DFT results

MgZnGa4O8 (F-43m), +1.2% biaxial strain in the (110) plane / PBE / ρ$_{calc}$ 5.363 g/cm3 / mean NN distance 2.014 angstrom / shortest Mg–X distance (X in the first shell) 2.000 angstrom / longest Mg–neighbour distance in the first coordination sphere 2.014 angstrom / out-of-plane strain ε$_{⊥}$ for the (110) orientation -0.832 %
FeCo$_{2}$PdB$_{4}$ (Pm) / PBEsol / ρ$_{calc}$ 8.188 g/cm3 / mean NN distance 1.958 angstrom / lattice constant a 3.992 angstrom / cell length b 3.088 angstrom / unit-cell parameter c 5.326 angstrom / angle β between the conventional lattice vectors a and c 92.64 degrees
Fe2AgCo (Cmmm) / PBEsol / ρ$_{calc}$ 9.144 g/cm3 / mean NN distance 2.446 angstrom / unit-cell parameter c 2.741 angstrom / average of the 14 shortest interatomic distances from the Ag site 2.758 angstrom
ZrSiC2 (P63mc) / PBE / ρ$_{calc}$ 4.410 g/cm3 / mean NN distance 1.963 angstrom / lattice constant a 3.377 angstrom / unit-cell parameter c 10.93 angstrom / average of the 4 shortest interatomic distances from the Zr site 2.150 angstrom
Mg$_{3}$S$_{2}$Se (P3m1) / r²SCAN / ρ$_{calc}$ 2.507 g/cm3 / mean NN distance 2.469 angstrom / lattice constant a 4.069 angstrom / unit-cell parameter c 9.980 angstrom / average of the 4 shortest interatomic distances from the Mg site 2.493 angstrom
In$_{3}$Ga$_{5}$P$_{8}$ (Pm) / PBEsol / ρ$_{calc}$ 4.449 g/cm3 / mean NN distance 2.387 angstrom / lattice constant a 6.500 angstrom / cell length b 7.891 angstrom / unit-cell parameter c 6.846 angstrom / angle β between the conventional lattice vectors a and c 90.01 degrees
V$_{2}$Se$_{3}$Te (Pmn2$_{1}$) / PBE+D3(BJ) / ρ$_{calc}$ 6.324 g/cm3 / mean NN distance 2.507 angstrom / lattice constant a 3.330 angstrom / cell length b 12.69 angstrom / unit-cell parameter c 5.799 angstrom / average of the 6 shortest interatomic distances from the V site 2.531 angstrom
Co$_{2}$CrSi (Fm$\bar{3}$m) / LDA / ρ$_{calc}$ 7.811 g/cm3 / mean NN distance 2.391 angstrom / lattice constant a 5.521 angstrom / average of the 8 shortest interatomic distances from the Cr site 2.391 angstrom
SnReTe$_{4}$ (P$\bar{6}$m2) / rev-vdW-DF2 / ρ$_{calc}$ 7.936 g/cm3 / mean NN distance 2.892 angstrom / lattice constant a 3.710 angstrom / unit-cell parameter c 14.31 angstrom / average of the 6 shortest interatomic distances from the Sn site 3.068 angstrom
Sc2YAlN4 (P4/mmm) / PBEsol / ρ$_{calc}$ 4.721 g/cm3 / mean NN distance 2.093 angstrom / lattice constant a 3.230 angstrom / unit-cell parameter c 8.827 angstrom / average of the 6 shortest interatomic distances from the Y site 2.327 angstrom
Cs2AgYF6 (Fm-3m) / PBEsol / ρ$_{calc}$ 4.952 g/cm3 / mean NN distance 2.402 angstrom / lattice constant a 9.179 angstrom / average of the 2 shortest interatomic distances from the F site 2.295 angstrom
Sc$_{2}$CS (R3m) / LDA / ρ$_{calc}$ 2.967 g/cm3 / unit-cell parameter c 19.41 angstrom
dzharkenite (iron diselenide) / PBE+D3(BJ) / ρ$_{calc}$ 7.613 g/cm3 / mean NN distance 2.368 angstrom / lattice constant a 5.714 angstrom / shortest distance between iron and a neighbouring atom 2.368 angstrom [expt.: density 7.34 g/cm³ (dzharkenite, pyrite type, from X-ray cell), a = 5.783 Å]
TiSi$_{3}$O$_{8}$ (Cmmm) / PBEsol / ρ$_{calc}$ 4.205 g/cm3 / mean NN distance 1.800 angstrom / lattice constant a 6.047 angstrom / cell length b 6.138 angstrom / unit-cell parameter c 5.534 angstrom / average of the 6 shortest interatomic distances from the Ti site 1.924 angstrom
Fe4Co3Pd (P4/mmm), P4/mmm order with 33% unlike pairs / PBEsol / ρ$_{calc}$ 9.033 g/cm3 / mean NN distance 2.434 angstrom
dicobalt silicide (Co$_{2}$Si) (Pnma), alternating spin-up and spin-down (010) planes / PBE / ρ$_{calc}$ 7.625 g/cm3 / mean NN distance 2.304 angstrom [expt.: Co2Si (Pnma): density 7.28 g/cm³ (273 K)]
CZTSe (Cu$_{2}$ZnSnSe$_{4}$) (I$\bar{4}$2m) / PBEsol / ρ$_{calc}$ 5.730 g/cm3 / mean NN distance 2.420 angstrom / lattice constant a 5.666 angstrom / unit-cell parameter c 11.32 angstrom / average of the 4 shortest interatomic distances from the Zn site 2.461 angstrom [expt.: density 5.67 g/cm³ (stannite, 298 K), a = 5.681, c = 11.34 Å (stannite, 300 K)]
Y$_{2}$CoTiO$_{6}$ (P4/mmm) / PBE / ρ$_{calc}$ 5.669 g/cm3 / mean NN distance 2.030 angstrom / lattice constant a 3.837 angstrom / unit-cell parameter c 7.573 angstrom / average of the 6 shortest interatomic distances from the Co site 1.902 angstrom
2H-SiGe / PBEsol / ρ$_{calc}$ 3.903 g/cm3 / mean NN distance 2.401 angstrom / lattice constant a 3.913 angstrom / unit-cell parameter c 6.462 angstrom / shortest distance between silicon and a neighbouring atom 2.401 angstrom
RuMo (Pm$\bar{3}$m) / PBE / ρ$_{calc}$ 10.86 g/cm3 / mean NN distance 2.695 angstrom / lattice constant a 3.112 angstrom / average of the 8 shortest interatomic distances from the Ru site 2.695 angstrom
B2 nickel monoaluminide, uniaxial strain ∥ [110]: +1% / PBE / ρ$_{calc}$ 5.842 g/cm3 / mean NN distance 2.502 angstrom / shortest Ni–X distance (X in the first shell) 2.502 angstrom / longest Ni–neighbour distance in the first coordination sphere 2.518 angstrom / ⟨ε$_{⊥}$⟩ -0.250 % [expt.: unstrained NiAl (Pm-3m): density 5.86 g/cm³]
rock-salt CaO (Fm-3m) / r²SCAN / ρ$_{calc}$ 3.349 g/cm3 / mean NN distance 2.405 angstrom / lattice constant a 4.809 angstrom / average of the 6 shortest interatomic distances from the O site 2.405 angstrom [expt.: density 3.32 g/cm³ (lime, cubic), a = 4.81 Å (face-centred cubic)]
sulfur (S) (Pmma) / PBEsol / ρ$_{calc}$ 2.864 g/cm3 / mean NN distance 2.322 angstrom / lattice constant a 7.713 angstrom / cell length b 2.442 angstrom / unit-cell parameter c 3.947 angstrom / average of the 6 shortest interatomic distances from the S site 2.682 angstrom [expt.: S (cycloheptasulfur (S7)): density 2.09 g/cm³ (single crystal, 193 K)]
hcp Ni (P63/mmc) / PBEsol / ρ$_{calc}$ 9.367 g/cm3 / mean NN distance 2.446 angstrom / lattice constant a 2.446 angstrom / unit-cell parameter c 4.016 angstrom / average of the 12 shortest interatomic distances from the Ni site 2.451 angstrom [expt.: a = 2.495, c = 4.088 Å (α, hcp, 298 K); Ni (cubic, Fm-3m): density 8.9 g/cm³ (293 K)]